Simulation summary

Calculations on FeCo2B4 (Immm) with hybrid DFT (HSE06) (remark: doubtful) yield a volume of 7.7 A^3/atom.

With WC, we obtain for CaZn7O12 (Im-3) a volume of 10.2 A^3/atom.

Calculations on Ru3Pd3Al5In (Cmm2) with PET-OMAD-S (machine-learned potential) yield a volume of 14.1 A^3/atom.

Calculations on Fe4Cu3Pt2 (Imm2) with hybrid DFT (HSE06) yield a volume of 13.3 A^3/atom.

With SevenNet-0 (machine-learned potential), we obtain for Mn2TaNbO8 (P2) a volume of 11.4 A^3/atom.

With DFT (r2SCAN), we obtain for SiGeO4 (Cmmm) a volume of 8.5 A^3/atom.

With DFT (r2SCAN), we obtain for TiMo2 (Fd-3m) a volume of 16.8 A^3/atom.

With DFT (r2SCAN), we obtain for weberite-type La3NbO7 (Pnma) (-2.4% (100) biaxial strain) a volume of 14.7 A^3/atom. In experiments on unstrained La3NbO7 (Pnma), the volume is 14.94 Å³/atom (diffraction).

With SevenNet-l3i5 (machine-learned potential), we obtain for Ag4Al3GaTe8 (Cm) (-4.5% uniaxial strain parallel to [001]) a volume of 31.3 A^3/atom.

Calculations on CaCuAs (P63/mmc) with PET-MAD-S 1.6 (machine-learned potential) yield a volume of 19.9 A^3/atom.

Calculations on CsY2Br7 (Cmmm) with hybrid DFT (HSE06) yield a volume of 36.5 A^3/atom.

Calculations on K2AuCuSe2 (C2/m) (-1.5% (010) biaxial strain) with MACE-MPA-0 (machine-learned potential) yield a volume of 31.9 A^3/atom.

Calculations on SmYCo (Immm) (+0.5% (100) biaxial strain) with MACE-MPA-0 (machine-learned potential) yield a volume of 25.3 A^3/atom.

Calculations on BaLaNO (R3m) with MACE-MPA-0 (machine-learned potential) yield a volume of 20.0 A^3/atom.

With DFT (PBEsol), we obtain for Cd4SnSiO8 (P2/m) (P = 3 GPa) a volume of 11.6 A^3/atom.

Calculations on ScInSi2O7 (Imma) (-1% (001) biaxial strain) with PET-MAD-S 1.6 (machine-learned potential) yield a volume of 9.2 A^3/atom.

With MACE-MPA-0 (machine-learned potential), we obtain for CaB2O4 (I4/m) a volume of 10.5 A^3/atom. As measured, CaB2O4 (Pccn) has a volume of 10.35 Å³/atom (diffraction).

Calculations on Hf3Zr2VN6 (P3m1) with PET-OMAD-S (machine-learned potential) yield a volume of 11.0 A^3/atom.

Calculations on BaSrRhH5 (Imm2) (-2.4% uniaxial strain parallel to [100]) with DFT (PBEsol) yield a volume of 14.4 A^3/atom.

With DFT (LDA), we obtain for Pd7Cu (Fm-3m) a volume of 13.8 A^3/atom.

Calculations on IrGe2 (Fm-3m) with DFT (r2SCAN) yield a volume of 17.3 A^3/atom.

With GFN1-xTB (tight binding), we obtain for Pb4SSe2Te (F222) (+3% (110) biaxial strain) a volume of 27.4 A^3/atom.

With OFR2, we obtain for cadmium selenide (Fm-3m) a volume of 22.4 A^3/atom. As measured, CdSe (P63mc) has a volume of 28.05 Å³/atom (diffraction).

With rigid-ion Morse (force field), we obtain for 2H-CuAlO2 (P63/mmc) (+1% biaxial strain in the (10-10) plane) a volume of 10.0 A^3/atom. Experimentally, unstrained CuAlO2 (P63/mmc) has a volume of 9.99 Å³/atom (diffraction).

With PET-OMat-S (machine-learned potential), we obtain for NdNiAl2 (Cmcm) (+1% uniaxial strain parallel to [001]) a volume of 19.1 A^3/atom.

With r2SCAN+D3(BJ), we obtain for Hf5S2Se6Te2 (P3m1) a volume of 25.5 A^3/atom.

With r2SCAN+D3(BJ), we obtain for In3GaS4 (Cm) (+2% (100) biaxial strain) a volume of 25.8 A^3/atom.

With PET-OMat-S (machine-learned potential), we obtain for Pd8Ni3Pt (P1) (-1.6% uniaxial strain parallel to [100]) a volume of 14.3 A^3/atom.

With PET-OMat-S (machine-learned potential), we obtain for Cs2FeF5 (P4/mmm) a volume of 23.0 A^3/atom.

With vdW-DF2, we obtain for NiAs-type vanadium monosulfide (P63/mmc) a volume of 14.7 A^3/atom. When it is measured, the volume is 14.21 Å³/atom (diffraction).

With DFT (r2SCAN), we obtain for InGa2BSb4 (P-4m2) a volume of 27.4 A^3/atom.

Calculations on Mg6LaSc (P4/mmm) with DFT (r2SCAN) yield a volume of 24.4 A^3/atom.